r2SCAN+U run on rhombohedral CaNi2RuO6 (R3) finished: rate of change of the band gap with pressure = 6.3 meV/GPa, theoretical change in band gap per unit volumetric strain = -0.95 eV, theoretical dE_g^dir/d ln V = -1.44 eV, d(log moment)/d(log volume) = 0.45, bulk modulus B = 150 GPa
r2SCAN+U run on orthorhombic Cs2MnV2O6Cl2 (Cmm2) finished: rate of change of the band gap with pressure = -83.0 meV/GPa, theoretical change in band gap per unit volumetric strain = 1.24 eV, theoretical dE_g^dir/d ln V = 1.20 eV, d(log moment)/d(log volume) = 0.11, bulk modulus B = 14.9 GPa
r2SCAN+rVV10 run on orthorhombic Ca2MgSbAs (Cmc2_1) finished: rate of change of the band gap with pressure = -24.5 meV/GPa, theoretical change in band gap per unit volumetric strain = 1.07 eV, theoretical dE_g^dir/d ln V = 0.68 eV, bulk modulus B = 43.5 GPa
r²SCAN run on cubic CaTiF6 (Fm-3m) finished: rate of change of the band gap with pressure = 37.7 meV/GPa, theoretical change in band gap per unit volumetric strain = -2.40 eV, theoretical dE_g^dir/d ln V = -2.40 eV, bulk modulus B = 63.9 GPa; vs experiment: bulk modulus = 29 GPa (powder, 295 K, high-pressure X-ray diffraction)
r²SCAN run on LuRhO3 perovskite finished: rate of change of the band gap with pressure = 5.7 meV/GPa, theoretical change in band gap per unit volumetric strain = -1.17 eV, theoretical dE_g^dir/d ln V = -1.17 eV, bulk modulus B = 204 GPa
r²SCAN run on monoclinic TaNbO4 (C2/m) finished: rate of change of the band gap with pressure = -6.2 meV/GPa, theoretical change in band gap per unit volumetric strain = 1.16 eV, theoretical dE_g^dir/d ln V = 0.62 eV, bulk modulus B = 186 GPa
r²SCAN run on RbB3O5 (P212121) finished: rate of change of the band gap with pressure = 320 meV/GPa, theoretical change in band gap per unit volumetric strain = -6.45 eV, theoretical dE_g^dir/d ln V = -6.45 eV, bulk modulus B = 20.2 GPa
r2SCAN+rVV10 run on triclinic As2Te3O11 (P-1) finished: rate of change of the band gap with pressure = -16.4 meV/GPa, theoretical change in band gap per unit volumetric strain = 0.51 eV, theoretical dE_g^dir/d ln V = 0.71 eV, bulk modulus B = 31.3 GPa
r2SCAN+U run on monoclinic AlW2MoO8 (P2/c) finished: rate of change of the band gap with pressure = -5.9 meV/GPa, theoretical change in band gap per unit volumetric strain = 1.26 eV, theoretical dE_g^dir/d ln V = 0.45 eV, d(log moment)/d(log volume) = 0.43, bulk modulus B = 215 GPa
r2SCAN+rVV10 run on monoclinic LuPS4 (P2_1/c) finished: rate of change of the band gap with pressure = -36.5 meV/GPa, theoretical change in band gap per unit volumetric strain = 0.81 eV, theoretical dE_g^dir/d ln V = 0.81 eV, bulk modulus B = 22.2 GPa
r2SCAN+U run on NaNiFeF6 (P-31c) finished: rate of change of the band gap with pressure = -8.2 meV/GPa, theoretical change in band gap per unit volumetric strain = 0.34 eV, theoretical dE_g^dir/d ln V = 0.29 eV, d(log moment)/d(log volume) = 0.00, bulk modulus B = 41.5 GPa
r2SCAN+rVV10 run on C3H10CdCl3N (Pnma) finished: rate of change of the band gap with pressure = 91.4 meV/GPa, theoretical change in band gap per unit volumetric strain = -1.42 eV, theoretical dE_g^dir/d ln V = -1.42 eV, bulk modulus B = 15.5 GPa
r2SCAN+rVV10 run on InPS4 (P21/c) finished: rate of change of the band gap with pressure = -29.2 meV/GPa, theoretical change in band gap per unit volumetric strain = 0.45 eV, theoretical dE_g^dir/d ln V = 0.45 eV, bulk modulus B = 15.6 GPa
r2SCAN+rVV10 run on SrYAgTe3 (P21/m) finished: rate of change of the band gap with pressure = -56.1 meV/GPa, theoretical change in band gap per unit volumetric strain = 2.17 eV, theoretical dE_g^dir/d ln V = 1.31 eV, bulk modulus B = 38.7 GPa
r²SCAN run on tetragonal CaZr(AsO4)2 (I-4m2) finished: rate of change of the band gap with pressure = 42.7 meV/GPa, theoretical change in band gap per unit volumetric strain = -6.13 eV, theoretical dE_g^dir/d ln V = -5.55 eV, bulk modulus B = 144 GPa
r²SCAN run on vimsite (CaB2O2(OH)4) finished: rate of change of the band gap with pressure = 88.7 meV/GPa, theoretical change in band gap per unit volumetric strain = -6.55 eV, theoretical dE_g^dir/d ln V = -5.84 eV, bulk modulus B = 73.8 GPa
r2SCAN+rVV10 run on rhombohedral LaY2ScSe6 (R3) finished: rate of change of the band gap with pressure = -9.1 meV/GPa, theoretical change in band gap per unit volumetric strain = 0.56 eV, theoretical dE_g^dir/d ln V = 0.53 eV, bulk modulus B = 61.8 GPa
r²SCAN run on orthorhombic W11MoO36 (Pmmm) finished: rate of change of the band gap with pressure = 8.0 meV/GPa, theoretical change in band gap per unit volumetric strain = -1.52 eV, bulk modulus B = 191 GPa
r²SCAN run on orthorhombic CaHfO3 (Cmcm) finished: rate of change of the band gap with pressure = 7.6 meV/GPa, theoretical change in band gap per unit volumetric strain = -1.30 eV, theoretical dE_g^dir/d ln V = -1.30 eV, bulk modulus B = 171 GPa
r²SCAN run on trigonal LaHfNbO6 (P-31c) finished: rate of change of the band gap with pressure = 8.6 meV/GPa, theoretical change in band gap per unit volumetric strain = -1.14 eV, theoretical dE_g^dir/d ln V = -1.65 eV, bulk modulus B = 132 GPa
r²SCAN run on MgInGaS4 (I-4) finished: rate of change of the band gap with pressure = 44.1 meV/GPa, theoretical change in band gap per unit volumetric strain = -1.70 eV, theoretical dE_g^dir/d ln V = -1.70 eV, bulk modulus B = 38.5 GPa
r²SCAN run on cubic WN2 (Fd-3m) finished: rate of change of the band gap with pressure = 19.4 meV/GPa, theoretical change in band gap per unit volumetric strain = -2.55 eV, theoretical dE_g^dir/d ln V = -2.56 eV, bulk modulus B = 131 GPa
r2SCAN+rVV10 run on triclinic C16H10Cl4O6Zn (P-1) finished: rate of change of the band gap with pressure = -49.7 meV/GPa, theoretical change in band gap per unit volumetric strain = 0.74 eV, theoretical dE_g^dir/d ln V = 0.82 eV, bulk modulus B = 14.8 GPa
r²SCAN run on rhombohedral Li8PbO6 (R-3) finished: rate of change of the band gap with pressure = 61.3 meV/GPa, theoretical change in band gap per unit volumetric strain = -5.56 eV, theoretical dE_g^dir/d ln V = -5.72 eV, bulk modulus B = 90.8 GPa
r2SCAN+U run on Mn3TeO6 (R-3) finished: rate of change of the band gap with pressure = 11.8 meV/GPa, theoretical change in band gap per unit volumetric strain = -1.53 eV, theoretical dE_g^dir/d ln V = -1.53 eV, d(log moment)/d(log volume) = 0.08, bulk modulus B = 130 GPa
r²SCAN run on monoclinic K2(H6TeO6)(NO3)2·2H2O (P2_1/c) finished: rate of change of the band gap with pressure = 116 meV/GPa, theoretical change in band gap per unit volumetric strain = -2.53 eV, theoretical dE_g^dir/d ln V = -2.67 eV, bulk modulus B = 21.8 GPa
r2SCAN+rVV10 run on monoclinic Sr2Zn2Sb3 (C2/m) finished: rate of change of the band gap with pressure = 2.4 meV/GPa, theoretical change in band gap per unit volumetric strain = -0.10 eV, theoretical dE_g^dir/d ln V = -0.36 eV, bulk modulus B = 44.3 GPa
r²SCAN run on Bi4MgO8 (P1) finished: rate of change of the band gap with pressure = 9.5 meV/GPa, theoretical change in band gap per unit volumetric strain = -0.58 eV, theoretical dE_g^dir/d ln V = -1.75 eV, bulk modulus B = 61.1 GPa
r2SCAN+rVV10 run on C4H6N2O4 (P-1) finished: rate of change of the band gap with pressure = -54.8 meV/GPa, theoretical change in band gap per unit volumetric strain = 0.99 eV, theoretical dE_g^dir/d ln V = 0.89 eV, bulk modulus B = 18.1 GPa
r²SCAN run on trigonal Tl6Ge2O7 (P-3) finished: rate of change of the band gap with pressure = -256 meV/GPa, theoretical change in band gap per unit volumetric strain = 4.39 eV, theoretical dE_g^dir/d ln V = 5.21 eV, bulk modulus B = 17.2 GPa
r2SCAN+U run on GdTiO3 (Pnma) finished: rate of change of the band gap with pressure = -11.3 meV/GPa, theoretical change in band gap per unit volumetric strain = 2.11 eV, theoretical dE_g^dir/d ln V = 1.86 eV, d(log moment)/d(log volume) = 0.08, bulk modulus B = 188 GPa
r²SCAN run on Mg3Si6As8 (P4332) finished: rate of change of the band gap with pressure = 3.2 meV/GPa, theoretical change in band gap per unit volumetric strain = -0.16 eV, theoretical dE_g^dir/d ln V = -0.09 eV, bulk modulus B = 50.6 GPa